First-principles data

At the PBEsol level, rhombohedral ZnMg2Ba (R3m, #160) (remark: without LO-TO splitting) shows a top zone-centre optical mode of 256 cm⁻¹.
At the HSEsol level, monoclinic PbSb2O6 (C2/m, #12) (remark: without LO-TO splitting) shows a top zone-centre optical mode of 793 cm⁻¹.
According to PET-MAD-S 1.6 (machine-learned potential), monoclinic Zn2Ca3P4 (C2/m, #12) (remark: without LO-TO splitting) has a top zone-centre optical mode of 420 cm⁻¹.
According to r²SCAN, tetragonal AlBAs2 (P-4m2, #115) ((001) in-plane biaxial strain of +1%) (remark: without LO-TO splitting) has a top zone-centre optical mode of 605 cm⁻¹.
According to HSE06, hexagonal CuAuSr2As2 (P-6m2, #187) (remark: without LO-TO splitting) has a top zone-centre optical mode of 177 cm⁻¹.
At the PBEsol level, tetragonal CuCeOS (P4/nmm, #129) (remark: without LO-TO splitting) shows a top zone-centre optical mode of 472 cm⁻¹.
According to r²SCAN, tetragonal SnGa2ZnN4 (I-42m, #121) (remark: without LO-TO splitting) has a top zone-centre optical mode of 673 cm⁻¹.
At the HSE06 level, tetragonal MgBaAsCl (P4/nmm, #129) (remark: without LO-TO splitting) shows a top zone-centre optical mode of 287 cm⁻¹.
At the PBEsol level, ScAlN2 (P4/nmm) (remark: without LO-TO splitting) shows a top zone-centre optical mode of 774 cm⁻¹.
At the SevenNet-l3i5 (machine-learned potential) level, NbMoGe2Si2 (Amm2) (remark: without LO-TO splitting) shows a top zone-centre optical mode of 402 cm⁻¹.
At the r²SCAN level, cubic Cr3Si (Pm-3n, #223) (biaxially strained by -3% in the (111) plane, cell otherwise fixed) (remark: without LO-TO splitting) shows a top zone-centre optical mode of 479 cm⁻¹.
At the HSE06 level, monoclinic LaHS2 (P21/m, #11) (-1% strain applied along the [100] axis) (remark: without LO-TO splitting) shows a top zone-centre optical mode of 2707 cm⁻¹.
According to GFN1-xTB (tight binding), trigonal ordered W0.75Mo0.25S1.25Se0.75 (P3m1, #156) (+0.8% strain applied along the [11-20] axis) (remark: doubtful: it relaxed to a cell whose proportions differ from the given one's by over 8%; without LO-TO splitting) has a top zone-centre optical mode of 421 cm⁻¹.
At the Stillinger-Weber (force field) level, trigonal Zn2CdSeTe2 (P3m1, #156) (remark: without LO-TO splitting) shows a top zone-centre optical mode of 301 cm⁻¹.
According to PBEsol, cubic PdBaTe (F-43m, #216) (using the CaPdTe cell parameters) (remark: without LO-TO splitting) has a top zone-centre optical mode of 178 cm⁻¹.
At the PBEsol level, orthorhombic TaInO4 (Cmmm, #65) (remark: without LO-TO splitting) shows a top zone-centre optical mode of 792 cm⁻¹. In the lab, TaInO4 (P2/c) shows a highest zone-centre phonon of 829 cm⁻¹ (powder, Raman scattering).
At the r²SCAN level, tetragonal ordered SrMgSi0.5Ge0.5 (P4mm, #99) (-2.25% strain along [110], no Poisson relaxation) (remark: without LO-TO splitting) shows a top zone-centre optical mode of 303 cm⁻¹.
At the PBEsol level, ZrTaV2Ge2 (P4mm) (remark: without LO-TO splitting) shows a top zone-centre optical mode of 327 cm⁻¹.
According to r2SCAN+D3(BJ), monoclinic AlAuSSe (Pm, #6) (using the InAlSSe cell parameters) (remark: doubtful: a control may not isolate what it is meant to, or may not be quite as described; without LO-TO splitting) has a top zone-centre optical mode of 421 cm⁻¹.
At the SevenNet-l3i5 (machine-learned potential) level, LiNiTe2 (R-3m) (remark: without LO-TO splitting) shows a top zone-centre optical mode of 186 cm⁻¹.
According to r²SCAN, cubic ordered CsCd0.5Zn0.5F3 (Fm-3m, #225) (remark: without LO-TO splitting) has a top zone-centre optical mode of 453 cm⁻¹.
According to HSE06, NbPtSi (P4/nmm) (remark: without LO-TO splitting) has a top zone-centre optical mode of 452 cm⁻¹.
According to LDA, tetragonal TiRb2Cl4Br2 (I4/mmm, #139) (remark: without LO-TO splitting) has a top zone-centre optical mode of 347 cm⁻¹.
At the HSE06 level, hexagonal SnAgLa (P63mc, #186) (remark: without LO-TO splitting) shows a top zone-centre optical mode of 155 cm⁻¹.